DFT results

As measured, Ni2ThSi2 (I4/mmm) has a volume of 15.87 Å³/atom (diffraction). With r²SCAN, we obtain for tetragonal Ni2ThSi2 (space group I4/mmm) a V/N of 15.8 A^3/atom.

Calculations on monoclinic ReYRb2N4 (space group Pc) with r²SCAN yield a V/N of 21.0 A^3/atom.

With r²SCAN, we obtain for Mn2FeB4 (space group Immm) a V/N of 8.2 A^3/atom.

With r²SCAN+rVV10, we obtain for hexagonal NbRbTe2 (space group P63/mmc) a V/N of 29.1 A^3/atom.